Computed values

With DFT-PBEsol, we obtain for Co4Pd4PtCu4 in I4/m a total magnetic moment per atom of 0.65 μ_B/atom.
With optPBE-vdW, we obtain for CoAu4Ni2Cu in P4mm a total magnetic moment per atom of 0.27 μ_B/atom.
Calculations on Mn2InGe in P4/mmm with DFT (LDA) yield a total magnetic moment per atom of 0.90 μ_B/atom.
With DFT-PBEsol, we obtain for FeNi5Pd in Imm2 a total magnetic moment per atom of 0.88 μ_B/atom.
With mBEEF, we obtain for TiAgCoCu in Pmmm (lattice fixed to that of TiRhCoCu) (remark: doubtful) a total magnetic moment per atom of 0.03 μ_B/atom.
With DFT (r2SCAN), we obtain for LiMnIrO6 in P312 (remark: doubtful) a total magnetic moment per atom of 0.11 μ_B/atom.
With hybrid DFT (HSE06), we obtain for MnAgCuAl in F-43m a total magnetic moment per atom of 1.02 μ_B/atom.
With DFT (r2SCAN), we obtain for Ag3VSe4 in Imm2 a total magnetic moment per atom of 0.07 μ_B/atom.
Calculations on WV2SnS8 in P2/m with HSE06+D3(BJ) (remark: doubtful: the cell isn't fully relaxed) yield a total magnetic moment per atom of 0.21 μ_B/atom.
Calculations on SnVPt2Se8 in P2/m with PBEsol+SOC yield a total magnetic moment per atom of 0.10 μ_B/atom.
Calculations on MnTe2 in R-3m (-1.6% equibiaxial strain in (0001)) with rMS-RPBEl yield a total magnetic moment per atom of 1.03 μ_B/atom.
Calculations on Fe2NiPd in P4/mmm with r2SCAN+SOC yield a total magnetic moment per atom of 1.73 μ_B/atom.
With WC, we obtain for Fe2CoGe in F-43m a total magnetic moment per atom of 1.25 μ_B/atom. Experiment gives Fe2CoGe (F-43m) a saturation moment per atom of 1.25 μB (polycrystal, 5 K, SQUID magnetometry at 5 T).
Calculations on InSnCrCl6 in P3 ([1-100]–[11-20] shear strain: +4.5%) with TASK yield a total magnetic moment per atom of 0.33 μ_B/atom.
With DFT-PBEsol, we obtain for Ru4Co3 in I4/mmm a total magnetic moment per atom of 0.33 μ_B/atom.
With PBEsol+SOC, we obtain for FePS4 in C2/m a total magnetic moment per atom of 0.17 μ_B/atom.
With HSE12, we obtain for PuNTe in P4/nmm (+2% biaxial strain in the (001) plane) a total magnetic moment per atom of 1.15 μ_B/atom.
With DFT (LDA), we obtain for TiBrI2 in Ama2 (remark: doubtful: the k-mesh, or the interpolation on it, may be too coarse) a total magnetic moment per atom of 0.12 μ_B/atom.
Calculations on VCo3 in I4/mmm with DFT (LDA) yield a total magnetic moment per atom of 0.46 μ_B/atom.
Calculations on SrCu2AsF8 in P-1 with TM yield a total magnetic moment per atom of 0.08 μ_B/atom.
With DFT-PBEsol, we obtain for UPt2Sn in P6_3/mmc ((0001) in-plane biaxial strain of +2.4%, no out-of-plane cell relaxation) a total magnetic moment per atom of 0.39 μ_B/atom.
Calculations on Hf2Fe3Ni4 in C2/m with DFT-PBEsol yield a total magnetic moment per atom of 0.48 μ_B/atom.
With hybrid DFT (HSE06), we obtain for HfZrMoTiO8 in P222 (uniaxially strained by +0.8% along [010]) a total magnetic moment per atom of 0.17 μ_B/atom.
Calculations on ZrFe6Ge4Si2 in P6/mmm with DFT (r2SCAN) yield a total magnetic moment per atom of 0.00 μ_B/atom.